DFT results

Q: What does GGA-PBE give for InAlP2 (space group P3m1)?
A: The formation enthalpy is -0.40 eV per atom.

Task: estimate the PET-MAD-S 1.6 (machine-learned potential) result for GeSi4C (space group Cm).
Answer: formation enthalpy 0.19 eV per atom

Task: estimate the RPBE result for TiLi2Al (space group #225).
Answer: formation enthalpy 0.07 eV per atom

Task: estimate the revTPSS result for Ge3Si (space group #160) (remark: doubtful: it includes the strain energy of another functional's geometry).
Answer: formation enthalpy 0.00 eV per atom

Q: What does GGA-PBEsol give for strontium zirconium oxide (space group #160)?
A: The formation enthalpy is -3.34 eV per atom.
Experiment gives SrZrO3 (orthorhombic perovskite, Pnma) a formation enthalpy of -1768 kJ/mol (powder, 298.15 K, emf third-law analysis combined with binary oxide data).

Q: What does LDA give for GaAl2BN4 (space group Pmm2) (remark: doubtful: it includes the strain energy of another functional's geometry)?
A: The formation enthalpy is -0.71 eV per atom.

Q: What does PET-OMat-S+D3(BJ) (machine-learned potential) give for alpha-Si3N4 (space group P31c)?
A: The formation enthalpy is -1.28 eV per atom.
In the lab, Si3N4 (P31c) shows a formation enthalpy of -828.9 kJ/mol, or -1.227 eV/atom (α).

Q: What does PET-MAD-S 1.6+D3(BJ) (machine-learned potential) give for Sr2InTaN4 (space group #12)?
A: The formation enthalpy is -0.97 eV per atom.